Computed values

HSE06@PBE gives O<sub>5</sub>Ta<sub>2</sub> (#59) (at 6 gigapascals) a theoretical min. direct gap of 4.544 eV. Measurements on O5Ta2 (Amm2) at ambient pressure find a band gap of 4.0 eV (powder, diffuse reflectance).
MS2 predicts that AsLiMg (#216) (-0.75% [001] uniaxial strain) has a theoretical min. direct gap of 2.361 eV.
r2SCAN predicts that zinc-blende GaBi (F-43m) (-3% biaxial strain in the (110) plane) has an average DOS within approximately ±0.2 eV of the Fermi level of 0.076 states/eV per atom.
PBE predicts that CuAu-ordered GaInSb<sub>2</sub> has a volume per atom of 33.2 Å3/atom.